KErTe2 (R-3m): theory against experiment

Lattice constant c
- calculated, GGA-PBEsol: 24.35 Å
- lab: 24.27 Å (diffraction)

Volume
- calculated, r²SCAN: 35.01 Å³/atom
- calculated, GGA-PBEsol: 34.3 Å³/atom
- calculated, r²SCAN+rVV10: 34.25 Å³/atom
- calculated, HSE: 35.38 Å³/atom
- calculated, rev-vdW-DF2: 34.45 Å³/atom
- calculated, MACE-MPA-0 (machine-learned potential): 35.52 Å³/atom
- calculated, HISS: 35.3 Å³/atom
- calculated, PET-OMat-S (machine-learned potential): 35.65 Å³/atom
- calculated, optB86b-vdW: 34.37 Å³/atom
- calculated, GGA-PBE: 35.56 Å³/atom
- lab: 34.06 Å³/atom (diffraction)

Lattice constant a
- calculated, GGA-PBEsol: 4.416 Å
- lab: 4.41 Å (diffraction)